In₂Ga₂AlAs₅ (space group I-4m2, tetragonal), neutral As on the In site (As_In), 30-atom cell; r2SCAN meta-GGA; calculated widest band gap in the vicinity of the Fermi level 0.438 eV; calculated energy gap between occupied and unoccupied states 0.438 eV
Ga₂Al₃As₄Sb (space group Imm2, orthorhombic); HSE06 hybrid DFT; calculated widest band gap in the vicinity of the Fermi level 1.508 eV; calculated energy gap between occupied and unoccupied states 1.508 eV
rock-salt tin(II) selenide; PBE0 (remark: doubtful); calculated widest band gap in the vicinity of the Fermi level 0.372 eV; calculated energy gap between occupied and unoccupied states 0.372 eV [experiment: SnSe (Pnma): band gap = 0.9 eV (indirect)]
monoclinic Cu2SiS3 (space group Cc), Sb substituting for Si, 25% Sb; DFT-LDA; calculated widest band gap in the vicinity of the Fermi level 1.265 eV; calculated energy gap between occupied and unoccupied states 0.000 eV [experiment: undoped Cu2SiS3 (Cc): band gap = 2.56 eV (powder)]
Mg3ZnO4 (space group Imm2); DFT (PBEsol); calculated widest band gap in the vicinity of the Fermi level 2.097 eV; calculated energy gap between occupied and unoccupied states 2.097 eV
SrZnC₂N₄ (space group P2₁/m, monoclinic), O atom occupying a N lattice site (O_N) (site 2 of 3), 1 in 16; r2SCAN meta-GGA; calculated widest band gap in the vicinity of the Fermi level 1.423 eV; calculated energy gap between occupied and unoccupied states 1.423 eV
silver aluminum diselenide (space group P-4m2, tetragonal), Zn atom occupying an Ag lattice site (Zn_Ag), 1 in 8; DFT-LDA; calculated widest band gap in the vicinity of the Fermi level 0.407 eV; calculated energy gap between occupied and unoccupied states 0.000 eV [experiment: undoped AgAlSe2 (chalcopyrite, I-42d): band gap = 2.55 eV]
stishovite (SiO2) (space group P42/mnm); MN15; calculated widest band gap in the vicinity of the Fermi level 10.66 eV; calculated energy gap between occupied and unoccupied states 10.66 eV [experiment: optical gap = 8.75 eV (single crystal, 290 K, optical absorption threshold)]
ilmenite-type LN (space group R-3, rhombohedral), Co atom occupying a Li lattice site (Co_Li), 12.5% Co; HISS (remark: doubtful); calculated widest band gap in the vicinity of the Fermi level 3.444 eV [experiment: undoped LiNbO3 (ferroelectric, R3c): optical gap = 3.78 eV (direct, optical absorption)]
In₂Ga₄N₅As (space group P3, trigonal), neutral Ga vacancy defect (Vac_Ga) (4-fold site), 36-atom cell; HSE06 hybrid DFT (remark: doubtful); calculated widest band gap in the vicinity of the Fermi level 0.672 eV
Nb2Mo2O11 (space group R-3m), Ta substituting for Mo, 1 in 4; r²SCANh; calculated widest band gap in the vicinity of the Fermi level 2.393 eV; net spin magnetic moment per cell 1 μB; highest spin moment of any atom 0.492 μB
YAgS₂ (space group P2₁2₁2₁, orthorhombic); DFT (PBEsol); calculated widest band gap in the vicinity of the Fermi level 1.318 eV; calculated energy gap between occupied and unoccupied states 1.318 eV
K₂HN₃C₃O₃ (space group Cmcm, orthorhombic); r2SCAN meta-GGA; calculated widest band gap in the vicinity of the Fermi level 4.873 eV; calculated energy gap between occupied and unoccupied states 4.873 eV [experiment: optical gap = 4.94 eV (UV absorption cut-off edge)]
NaAlPH (space group P6₃mc, hexagonal); HSE06 hybrid DFT; calculated widest band gap in the vicinity of the Fermi level 3.162 eV; calculated energy gap between occupied and unoccupied states 3.162 eV
lithium hydroselenide (space group Cc, monoclinic); DFT-LDA; calculated widest band gap in the vicinity of the Fermi level 2.499 eV; calculated energy gap between occupied and unoccupied states 2.499 eV
germanium(II) iodide (space group R-3m, rhombohedral), Te atom occupying an I lattice site (Te_I) (site 2 of 3), 4.17% Te; HSE06 hybrid DFT; calculated widest band gap in the vicinity of the Fermi level 1.948 eV; calculated energy gap between occupied and unoccupied states 0.095 eV; highest spin moment of any atom 0.276 μB [experiment: undoped GeI2 (P-3m1): band gap = 2.59 eV (optical measurement)]
Sr₂BN₂F (space group Pnma, orthorhombic), Al atom occupying a B lattice site (Al_B), 12.5% Al; r2SCAN meta-GGA; calculated widest band gap in the vicinity of the Fermi level 2.380 eV; calculated energy gap between occupied and unoccupied states 2.380 eV
PbCdS₂ (space group P1, triclinic), Zn atom occupying a Cd lattice site (Zn_Cd) (site 3 of 3), 1 in 6; HSEsol+SOC; calculated widest band gap in the vicinity of the Fermi level 1.265 eV; calculated energy gap between occupied and unoccupied states 1.265 eV
FeVO4 (space group Imma), F substituting for O (next to 1 V), 1 in 16; HSE06 hybrid DFT (remark: doubtful: the cell isn't fully relaxed); calculated widest band gap in the vicinity of the Fermi level 2.641 eV; calculated energy gap between occupied and unoccupied states 2.641 eV; net spin magnetic moment per cell 1 μB; highest spin moment of any atom 4.167 μB [experiment: undoped FeVO4 (P-1): optical gap = 2.1 eV]
ordered GaP₀.₈Sb₀.₂ (space group R3m, rhombohedral), As atom occupying a P lattice site (As_P) (site 2 of 4), 1 in 16; HSE06 hybrid DFT; calculated widest band gap in the vicinity of the Fermi level 0.657 eV; calculated energy gap between occupied and unoccupied states 0.657 eV
Ag₄CdGe₂S₇ (space group Cc, monoclinic), Ni atom occupying an Ag lattice site (Ni_Ag) (site 4 of 4), 1 in 8; HSE06 hybrid DFT; calculated widest band gap in the vicinity of the Fermi level 1.377 eV; calculated energy gap between occupied and unoccupied states 1.377 eV; net spin magnetic moment per cell 1 μB; highest spin moment of any atom 0.939 μB
BaLa₂RuO₆ (space group R-3, rhombohedral), neutral interstitial H atom (Hᵢ), 40-atom cell; HSE06 hybrid DFT; calculated widest band gap in the vicinity of the Fermi level 1.578 eV; calculated energy gap between occupied and unoccupied states 1.578 eV; net spin magnetic moment per cell 7 μB; highest spin moment of any atom 1.384 μB
AgCd₂GaSe₄ (space group I-42m, tetragonal); HSE06 hybrid DFT; calculated widest band gap in the vicinity of the Fermi level 1.409 eV; calculated energy gap between occupied and unoccupied states 1.409 eV [experiment: AgCd2GaSe4 (Pmn21): band gap = 1.7 eV (293 K, optical absorption edge)]
trigonal silver fulminate (AgNCO) (space group R-3), Gd substituting for Ag, 8.33% Gd; r2SCAN meta-GGA; calculated widest band gap in the vicinity of the Fermi level 1.520 eV; calculated energy gap between occupied and unoccupied states 0.993 eV
ZrIBr₂ (space group Amm2, orthorhombic), Cl atom occupying an I lattice site (Cl_I), 1 in 8; HSE06+D3(BJ); calculated widest band gap in the vicinity of the Fermi level 0.923 eV; calculated energy gap between occupied and unoccupied states 0.771 eV
ordered CaSe₀.₅Te₀.₅ (space group P4/mmm, tetragonal), neutral Ca vacancy defect (Vac_Ca) (next to 2 Se and 4 Te), 32-atom cell; HSE06 hybrid DFT; calculated widest band gap in the vicinity of the Fermi level 2.316 eV; highest spin moment of any atom 0.177 μB
KZnP (space group P6₃/mmc, hexagonal); ωB97X; calculated widest band gap in the vicinity of the Fermi level 5.958 eV; calculated energy gap between occupied and unoccupied states 5.958 eV
Ga₃Al₁₀Zn₂P₆As₉ (space group Cm, monoclinic), far pair; HSE06 hybrid DFT; calculated widest band gap in the vicinity of the Fermi level 1.918 eV; calculated energy gap between occupied and unoccupied states 0.000 eV
CsLaTe₂ (space group R-3m, rhombohedral), neutral La vacancy defect (Vac_La), 28-atom cell; AM05; calculated widest band gap in the vicinity of the Fermi level 1.651 eV; calculated energy gap between occupied and unoccupied states 0.000 eV
Ga₃AlSiO₈ (space group Cm, monoclinic), P atom occupying an O lattice site (P_O) (site 6 of 8), 1 in 16; DD-RSH-CAM; calculated widest band gap in the vicinity of the Fermi level 3.221 eV; calculated energy gap between occupied and unoccupied states 3.221 eV; net spin magnetic moment per cell 1 μB; highest spin moment of any atom 0.448 μB
Cs₂MgCdP₂ (space group P-4m2, tetragonal), neutral P vacancy defect (Vac_P), 24-atom cell; HSE06 hybrid DFT (remark: doubtful: the run may have ended in a false, metastable or unconverged electronic or spin state); calculated widest band gap in the vicinity of the Fermi level 0.824 eV; net spin magnetic moment per cell 0.000 μB; highest spin moment of any atom 0.000 μB
vacancy-ordered double perovskite Cs2TeBr6 (space group Fm-3m); HSE06 hybrid DFT; calculated widest band gap in the vicinity of the Fermi level 2.832 eV; calculated energy gap between occupied and unoccupied states 2.832 eV [experiment: optical gap = 2.2 eV (optical)]